DFT results

Experimentally, unstrained TiCo2Sn (phase not stated) has a saturation moment per atom of 0.492 μB (5 K, SQUID magnetometry). Calculations on TiCo2Sn [P4/mmm] ((001) plane strained biaxially by -0.5%) with DFT-LDA yield a magnetic moment of 0.31 μ_B/atom.

Calculations on ordered Cs2KSb0.5P0.5 [P-6m2] (uniaxially strained by +2% along [0001]) with PET-OMAD-S+D3(BJ) (machine-learned potential) yield a cell volume per atom of 41.1 A^3/atom.

Calculations on LaRe2B2 [I4/mmm] with PET-OMat-S (machine-learned potential) yield a C44 of 11.56 GPa and an isotropic Poisson ratio (VRH) of 0.334.

Calculations on Y2Ni3SnGe4 [P-4m2] (using the Y2Ni3AlGe4 cell parameters) with r²SCAN yield a mean nearest-neighbor separation of 2.486 Å and a ⟨dNN⟩ (Sn site, 8-fold coordination) of 2.712 Å.

With PET-MAD-S 1.6 (machine-learned potential), we obtain for Ba2Rh2Zn [C2/c] (remark: without LO-TO splitting) a highest Γ-point phonon frequency of 194 cm-1.

With PBE0, we obtain for Pb3SnSe4 [C2/m] (at 1 GPa) a calculated minimum direct band gap of 0.885 eV.

With DFT-LDA, we obtain for Au4Ag2In3 [C2/m] a density of states within about 0.2 eV of the Fermi energy of 0.293 states/eV per atom.

Calculations on Sr2CaMgCu4P4 [C2/m] with r²SCAN yield an a of 17.36 Å, a lattice parameter b of 4.037 Å, a lattice parameter c of 6.983 Å, a ρ of 4.572 g/cm³, a mean nearest-neighbor separation of 2.547 Å and a conventional-cell β of 113.5 degrees.

Calculations on KVO2 [C2/m] with GGA-PBEsol yield a density of states within about 0.4 eV of the Fermi energy of 0.637 states/eV per atom and a maximum local spin moment of 1.570 Bohr magnetons.

Calculations on Pb2FeTaO6 [P4/mmm] ((110) plane strained biaxially by -2.4%) with GGA-PBEsol (remark: not the ground state; doubtful) yield a R(589 nm) of 21.08 %, a refractive index n (λ = 589 nm) of 2.563, an extinction coefficient at 589 nm of 0.544, a refractive index n (λ = 193 nm) of 2.088 and an extinction coefficient at 193 nm of 1.919.

Measurements on Ba2MgWO6 (Fm-3m) find a volume of 13.35 Å³/atom (diffraction). With TM, we obtain for Ba2MgWO6 [I4/mmm] a cell volume per atom of 13.3 A^3/atom.

With rev-vdW-DF2, we obtain for PdV2Se6 [C2/m] a cell volume per atom of 19.7 A^3/atom.

With r²SCAN, we obtain for HfTa3C2 [C2/m] a ρ of 14.39 g/cm³, a mean nearest-neighbor separation of 2.205 Å, an a of 10.04 Å, a lattice parameter b of 6.290 Å, a lattice parameter c of 7.396 Å and a conventional-cell β of 132.6 degrees.

Calculations on Ta2ReS6 [Cm] with rev-vdW-DF2 yield a calculated band gap of 0.00 eV.

Calculations on CSe2 [P42/mnm] (at 3 GPa) with rVV10 yield a cell volume per atom of 24.1 A^3/atom.

With HSE06+D3, we obtain for CH5NSe2 [Pc] (P = 4 GPa) a ρ of 2.933 g/cm³, a mean nearest-neighbor separation of 1.216 Å and an average distance from the Se site to its first coordination shell of 1.804 Å.